Computed values

wolframite NiO4W, up-up-down-down spin configuration by HSEsol => computed bandgap 3.61 eV; vs experimental value: NiO4W (wolframite, P2/c): band gap = 2.97 eV
C18H16N2O4 in P-1, -2% (100) biaxial strain by PBEsol0 => computed bandgap 4.21 eV
Co4N12OP6 in I-43m by BEEF-vdW (remark: not the ground state) => computed bandgap 0.73 eV
Zn7Cu in Fmmm, -1.5% biaxial strain in the (010) plane by DFT-HSE06 => computed bandgap 0.00 eV
Fe4ReV in F-43m by DFT (LDA) => computed bandgap 0.00 eV
Br4Ti2Zn in C2/m by DFT-HSE06 => computed bandgap 0.55 eV
Al2CaS4 in I422, [100] axis strained uniaxially by +1.6% by GW (G0W0@r2SCAN) => computed bandgap 5.48 eV; vs experimental value: unstrained Al2CaS4 (Fddd): band gap = 4.63 eV (single crystal, 300 K, optical energy gap)
Ag4Au5Pd in P2/m by r2SCAN+rVV10 => computed bandgap 0.00 eV